When BiScO₄ (P2/c, no. 13) is calculated with r2SCAN, the formation enthalpy is -2.14 eV per atom.
We ran HSE06+D3 on ThCuAsO (P4/nmm, no. 129) and found that its formation enthalpy is -2.13 eV per atom.
When HgICl (Pmmn, no. 59) is calculated with rev-vdW-DF2, the formation enthalpy is -0.46 eV per atom.
We ran r2SCAN on TaCo₂Ni (R3̄m, no. 166) and found that its formation enthalpy is -0.19 eV per atom.
When Au₂InGa₂Pb (R3m, no. 160) is calculated with r²SCAN+rVV10, the formation enthalpy is -0.14 eV per atom.
When ZnBeTe₂ (I4̄2d, no. 122) is calculated with HSE06, the formation enthalpy is -0.55 eV per atom.
When ZrPd2Au (I4/mmm) is calculated with PBE, the formation enthalpy is -0.73 eV per atom.
We ran r²SCAN+D4 on GaAlS₃ (R3̄m, no. 166) and found that its formation enthalpy is -1.02 eV per atom.
We ran r2SCAN on Ba₂Sc₂O₅ (Ima2, no. 46) and found that its formation enthalpy is -3.41 eV per atom.
When IrGaSn (F4̄3m, no. 216) is calculated with r2SCAN, the formation enthalpy is -0.32 eV per atom.
We ran r2SCAN on SrPdP (P21/c) and found that its formation enthalpy is -1.04 eV per atom.
When Chevrel-phase ErMo₆Se₈ is calculated with r2SCAN, the formation enthalpy is -0.83 eV per atom.
When BaSrAlGe (P3m1) is calculated with r²SCAN+rVV10, the formation enthalpy is -0.41 eV per atom.
When NaN3 (C2/m) is calculated with r²SCAN+rVV10, the formation enthalpy is -0.17 eV per atom. In the lab, NaN3 (R-3m) shows a formation enthalpy of 21.25 kJ/mol (298 K).
When RbRaBaPt (P3m1, no. 156) is calculated with r²SCAN+rVV10, the formation enthalpy is -0.46 eV per atom.
When Y₄Ti₃WSi₄ (P4̄2m, no. 111) is calculated with r2SCAN, the formation enthalpy is -0.70 eV per atom.
When BaCd (Pm3̄m, no. 221) is calculated with r²SCAN+rVV10, the formation enthalpy is -0.34 eV per atom.
We ran r2SCAN on NASICON-type Na₃Sc₂(PO₄)₃ (C2/c, no. 15) and found that its formation enthalpy is -2.88 eV per atom.
When Sc₃Cu₄Ge₄ (Immm, no. 71) is calculated with r2SCAN, the formation enthalpy is -0.62 eV per atom.
When LuNiC₂ (Amm2, no. 38) is calculated with r²SCAN+rVV10, the formation enthalpy is -0.44 eV per atom.
When ScAuSi (P6̄m2, no. 187) is calculated with r2SCAN, the formation enthalpy is -0.81 eV per atom.
When K₂SiF₆ (potassium hexafluorosilicate) (R3̄m, no. 166) is calculated with r2SCAN, the formation enthalpy is -3.42 eV per atom. In experiments on K2SiF6 (Fm-3m), the formation enthalpy is -2956 kJ/mol (298.15 K, National Bureau of Standards evaluated thermochemical data).
When LaTeCl (Pmmn, no. 59) is calculated with r²SCAN+rVV10, the formation enthalpy is -2.19 eV per atom.
When RhB (rhodium monoboride) (P6̄m2, no. 187) is calculated with r²SCAN+rVV10, the formation enthalpy is -0.28 eV per atom.
When TiNb4Si3 (I4/mcm) is calculated with r2SCAN, the formation enthalpy is -0.80 eV per atom.
We ran r2SCAN on Ti₅Mn₁₀Al₂₇Pb₅ (P4mm, no. 99) and found that its formation enthalpy is -0.31 eV per atom.
We ran r2SCAN on ZrOSe (P2₁3, no. 198) and found that its formation enthalpy is -2.63 eV per atom.
When TiTa₂O₇ (I4̄m2, no. 119) is calculated with r²SCAN+rVV10, the formation enthalpy is -3.17 eV per atom.
When KRu₂P₂ (I4/mmm, no. 139) is calculated with r²SCAN+rVV10, the formation enthalpy is -0.71 eV per atom.
We ran HSE06+D3 on Li₂SnS₃ (C2/c, no. 15) and found that its formation enthalpy is -1.09 eV per atom.
When SrCu₂P₂ (I4/mmm, no. 139) is calculated with r2SCAN, the formation enthalpy is -0.64 eV per atom.
When BaCu₂S₂ (Pnma, no. 62) is calculated with r2SCAN, the formation enthalpy is -1.12 eV per atom.